First-principles data

DFT-r2SCAN gives a P(S) center in Mg6SSe5 (No. 12) (1 in every 4 substituted) a computed largest eigenvalue gap in the neighborhood of the Fermi level of 2.305 eV and a computed occupied-unoccupied gap of 0.000 eV.
RS-DDH gives ScAgTe2 (No. 113) a computed largest eigenvalue gap in the neighborhood of the Fermi level of 0.877 eV and a computed occupied-unoccupied gap of 0.877 eV.
DFT-r2SCAN gives Ge substituting for Al (site 2 of 3) in InAl5As6 (P-4m2) (20% Ge) (remark: doubtful) a computed largest eigenvalue gap in the neighborhood of the Fermi level of 0.612 eV.
HISS gives Tl substituting for In in chalcopyrite CuInS2 (I-42d) (10% Tl) a computed largest eigenvalue gap in the neighborhood of the Fermi level of 1.756 eV and a computed occupied-unoccupied gap of 1.756 eV. As measured, undoped CuInS2 (chalcopyrite, I-42d) has a band gap of 1.53 eV (single crystal, 300 K, spectroscopic ellipsometry).
DFT-PBEsol gives ordered In0.25Ga0.5Al0.25As (No. 121) a computed largest eigenvalue gap in the neighborhood of the Fermi level of 0.477 eV and a computed occupied-unoccupied gap of 0.477 eV.
DD-r2SCANH predicts that an O(N) center in ordered YSc0.5Al0.5N2 (No. 82) (x_O = 6.25%) (remark: doubtful: the moment doesn't fit the electron count, so bands are partly filled on this k-mesh) has a computed largest eigenvalue gap in the neighborhood of the Fermi level of 3.100 eV, a computed occupied-unoccupied gap of 0.000 eV, a net spin magnetic moment per cell of 0.750 Bohr magnetons and a highest spin moment of any atom of 0.035 Bohr magnetons.
optB88-vdW gives P substituting for S in HfS2 (I41/amd) (1 in 16) a computed largest eigenvalue gap in the neighborhood of the Fermi level of 0.212 eV and a computed occupied-unoccupied gap of 0.000 eV. Measurements on undoped HfS2 (P-3m1) find a band gap of 1.96 eV.
DFT-HSE06 gives a neutral V(H) center (site 4 of 5) in Engel's salt (KMgH9C2O10) (46-site supercell) a computed largest eigenvalue gap in the neighborhood of the Fermi level of 4.448 eV, a computed occupied-unoccupied gap of 2.175 eV, a net spin magnetic moment per cell of 1 Bohr magnetons and a highest spin moment of any atom of 0.432 Bohr magnetons.
DFT-r2SCAN predicts that B substituting for In in zinc-blende InP (F-43m) (1 in 16) has a computed largest eigenvalue gap in the neighborhood of the Fermi level of 1.053 eV and a computed occupied-unoccupied gap of 1.053 eV. Measurements on undoped InP (zinc blende, F-43m) find a band gap of 1.34 eV (300 K).
rev-vdW-DF2 predicts that strontium borophosphate (No. 144) has a computed largest eigenvalue gap in the neighborhood of the Fermi level of 5.516 eV and a computed occupied-unoccupied gap of 5.516 eV.
r2SCAN+rVV10 predicts that a Zn(Ru) center in Ba2LaRuO6 (No. 148) (1 in every 4 substituted) (remark: not the ground state) has a computed largest eigenvalue gap in the neighborhood of the Fermi level of 0.601 eV and a computed occupied-unoccupied gap of 0.000 eV.
DSH gives a Cd(Zn) center (site 2 of 2) in Zn3Sn2O7 (No. 36) (1 in every 12 substituted) a computed largest eigenvalue gap in the neighborhood of the Fermi level of 3.979 eV and a computed occupied-unoccupied gap of 3.979 eV.
DFT-HSE06 predicts that a Mo(Nb) center in ZrNb3O6 (No. 148) (1 in every 12 substituted) has a computed largest eigenvalue gap in the neighborhood of the Fermi level of 1.574 eV, a computed occupied-unoccupied gap of 1.574 eV, a net spin magnetic moment per cell of 1 Bohr magnetons and a highest spin moment of any atom of 0.710 Bohr magnetons.
DFT (LDA) predicts that a Ga(Pb) center in TiPdPb (No. 216) (1 in every 8 substituted) (remark: doubtful) has a computed largest eigenvalue gap in the neighborhood of the Fermi level of 0.417 eV.
r2SCAN0 predicts that Hf substituting for La in Rb3LaCl6 (R-3) (1 in 4) has a computed largest eigenvalue gap in the neighborhood of the Fermi level of 4.689 eV, a computed occupied-unoccupied gap of 2.823 eV, a net spin magnetic moment per cell of 1 Bohr magnetons and a highest spin moment of any atom of 0.589 Bohr magnetons.
DFT-HSE06 predicts that Mo substituting for W in Y2WO6 (P42/mnm) (1 in 4) has a computed largest eigenvalue gap in the neighborhood of the Fermi level of 3.562 eV and a computed occupied-unoccupied gap of 3.562 eV.
DFT-HSE06 predicts that Zn2SSe (Cm) has a computed largest eigenvalue gap in the neighborhood of the Fermi level of 2.746 eV and a computed occupied-unoccupied gap of 2.746 eV.
DFT-r2SCAN predicts that Zr substituting for Ga in Ga2Te5 (I4/m) (1 in 8) has a computed largest eigenvalue gap in the neighborhood of the Fermi level of 1.201 eV and a computed occupied-unoccupied gap of 0.000 eV. Experiment gives Ga2Te5 (I4/m) a smallest direct gap of 1.36 eV (film, optical absorption corrected for scattering).
HISS predicts that a N(As) center (site 3 of 4) in ordered Ga0.75Al0.25As0.875Sb0.125 (No. 25) (1 in every 14 substituted) has a computed largest eigenvalue gap in the neighborhood of the Fermi level of 1.218 eV and a computed occupied-unoccupied gap of 1.218 eV.
DFT-HSE06 predicts that Mn3WO6 (No. 148) (remark: not the ground state) has a computed largest eigenvalue gap in the neighborhood of the Fermi level of 2.436 eV, a computed occupied-unoccupied gap of 2.436 eV and a highest spin moment of any atom of 4.563 Bohr magnetons. As measured, Mn3WO6 (Ni3TeO6-type, R3) has an ordered moment of 4.4 μB (for Mn, 5 K, neutron powder diffraction).
DFT-r2SCAN gives a Ge(Al) center (site 2 of 7) in Al7P3As4 (No. 160) (1 in every 21 substituted) a computed largest eigenvalue gap in the neighborhood of the Fermi level of 1.226 eV and a computed occupied-unoccupied gap of 0.000 eV.
GW (G₀W₀@r2SCAN) gives BeZnSe2 (No. 33) a computed largest eigenvalue gap in the neighborhood of the Fermi level of 3.916 eV and a computed occupied-unoccupied gap of 3.916 eV.
DFT-HSE06 predicts that a neutral V(Mg) center in ordered Mg0.4Cd0.2Zn0.4O (No. 5) (30-site supercell) has a computed largest eigenvalue gap in the neighborhood of the Fermi level of 1.812 eV, a computed occupied-unoccupied gap of 0.135 eV, a net spin magnetic moment per cell of 2 Bohr magnetons and a highest spin moment of any atom of 0.618 Bohr magnetons.
DFT-HSE06 gives a Cd(Sc) center in Ba2ScAgO4 (No. 123) (1 in every 4 substituted) a computed largest eigenvalue gap in the neighborhood of the Fermi level of 2.535 eV and a computed occupied-unoccupied gap of 0.000 eV.